Calculated properties

wurtzite ZnS [P63mc] / r2SCAN-L / ΔEf: -0.9 eV per atom [observed: ZnS (F-43m): formation enthalpy -205.98 kJ/mol, or -1.0674 eV/atom (298 K, more stable of two crystalline forms)]
HoPO4 [I41/amd] / PBE+D3 / bulk modulus B0: 150 GPa [observed: bulk modulus 152 GPa (zircon, single crystal, 300 K, high-pressure single-crystal XRD)]
scacchite (manganous chloride) [R-3m, No. 166] / r2SCAN0 / spin moment of manganese: 4.55 μ_B
hexagonal Lu5In3 [P63/mcm, No. 193] / PBEsol / ΔEf: -0.4 eV per atom
Os [P63/mmc] / optB88-vdW / lattice parameter along the a axis: 2.760 Å / lattice parameter c: 4.353 Å [observed: a = 2.734, c = 4.32 Å (hcp)]
orthorhombic LiEuPSe4 [Ama2, No. 40] / r2SCAN0 (remark: in its own antiferromagnetic order) / magnetization M: 0.0 μ_B/atom
fluorite-type cobalt disilicide [Fm-3m, No. 225] / HSE06 / Debye temperature (ΘD): 543 K [observed: Debye temperature 510 K]
cotunnite-type tin dichloride / MS2 / ΔEf: -1.1 eV per atom [observed: formation enthalpy -325.1 kJ/mol, or -1.123 eV/atom (298 K)]
monoclinic TlAsSe2 [P21/c, No. 14] / vdW-DF2 / calculated minimum vertical gap between the valence and conduction bands: 1.10 eV
monoclinic calcium aluminum silicon nitride [Cc, No. 9] / SCAN / cell volume per atom: 12 Å³ per atom
orthorhombic calcium metatantalate / PBE0 (remark: of the electrons alone, at long wavelengths) / refractive index: 2.05 / n_max − n_min: 0.151
SrZrO3 [Pnma] / PBE / lattice parameter along the a axis: 5.877 Å / cell parameter along the b axis: 8.256 Å / lattice parameter c: 5.823 Å [observed: a = 4.101 Å (perovskite, on the paper's own axes)]
monoclinic tetrachlorotitanium [P21/c, No. 14] / BEEF-vdW / lattice parameter along the a axis: 10.175 Å / cell parameter along the b axis: 6.759 Å / lattice parameter c: 10.184 Å / unit-cell angle β: 102.04 °
perovskite sodium trifluoromanganate / BLYP / lattice parameter along the a axis: 5.836 Å / cell parameter along the b axis: 8.160 Å / lattice parameter c: 5.636 Å [observed: a = 5.747, b = 8.004, c = 5.548 Å (diffraction, on the paper's own axes)]
B1 lithium bromide / r2SCANh / ΔEf: -1.8 eV per atom [observed: formation enthalpy -83.9 kcal/mol (NaCl type, 298 K)]
orthorhombic CsSmGeSe4 [P212121, No. 19] / HSE06 / lattice parameter along the a axis: 6.836 Å / cell parameter along the b axis: 7.138 Å / lattice parameter c: 18.704 Å [observed: a = 6.707, b = 7.067, c = 18.334 Å (298 K, diffraction, on the paper's own axes)]
X2-Y2SiO5 [C2/c], on the r2SCAN structure / HSE06 (remark: on the structure from r²SCAN, of the electrons alone, at long wavelengths) / refractive index: 1.78 / n_max − n_min: 0.0233 [observed: refractive index 1.8 (at 420 nm, at emission peak wavelength)]
orthorhombic iron(II) orthosilicate [Pnma, No. 62] / r2SCANh / spin moment of iron: 3.47 μ_B [observed: ordered moment 3.9 μB (olivine, for Fe, Fe II site, neutron diffraction)]
α-copper indium selenide / RPBE / elastic stiffness c33: 63.6 GPa / elastic stiffness c44: 29.1 GPa / elastic stiffness c66: 29.0 GPa
β-MgMoO4 [C2/m] / B3LYP / lattice parameter along the a axis: 10.367 Å / cell parameter along the b axis: 9.383 Å / lattice parameter c: 7.061 Å / unit-cell angle β: 106.45 °
hexagonal Ba4Ge3S9Cl2 [P63, No. 173] / rVV10 / cell volume per atom: 28 Å³ per atom [observed: volume 27.96 Å³/atom (293 K, diffraction)]
LaCuOS [P4/nmm] / HSE06 / ΔEf: -2.2 eV per atom
hexagonal perovskite Ba5Nb4O15 / optB88-vdW / cell volume per atom: 14 Å³ per atom [observed: volume 14.28 Å³/atom (298 K, diffraction)]
orthorhombic Y-211 [Pnma, No. 62] / r2SCAN+U / lattice parameter along the a axis: 12.169 Å / cell parameter along the b axis: 5.665 Å / lattice parameter c: 7.154 Å [observed: a = 12.181, b = 5.658, c = 7.132 Å (diffraction, on the paper's own axes)]
B1 rubidium fluoride / PBE0 / Debye temperature (ΘD): 224 K [observed: Debye temperature 224 K (from elastic constants)]
monoclinic Na2CdSnS4 [C2, No. 5] / revPBE+D3 (remark: it relaxed far from the starting structure) / lattice parameter along the a axis: 8.081 Å / cell parameter along the b axis: 7.965 Å / lattice parameter c: 6.697 Å / unit-cell angle β: 127.62 °
layered LiCoO2 [R-3m] / PBEsol / ΔEf: -1.6 eV per atom [observed: formation enthalpy -678.1 kJ/mol, or -1.757 eV/atom (powder, 298 K, high-temperature oxide melt drop solution calorimetry)]
CsCl-type caesium iodide / MS2 / elastic stiffness c33: 23.7 GPa / elastic stiffness c44: 6.1 GPa / elastic stiffness c66: 6.1 GPa [observed: C44 6.29 GPa (CsCl type, single crystal, 298 K)]
orthorhombic barium sulphate [Pnma, No. 62] / revTPSS / calculated minimum vertical gap between the valence and conduction bands: 6.46 eV
HoMnO3 [P63cm] / HSEsol / cell volume per atom: 12 Å³ per atom [observed: volume 12.43 Å³/atom (diffraction)]
α-beryllium dihydride / HSE06 / cell volume per atom: 8 Å³ per atom [observed: volume 8.09 Å³/atom (diffraction)]
orthorhombic palladium disulfide / vdW-DF-cx / ΔEf: -0.3 eV per atom [observed: formation enthalpy -81 kJ/mol, or -0.28 eV/atom (298 K, thermochemical tables)]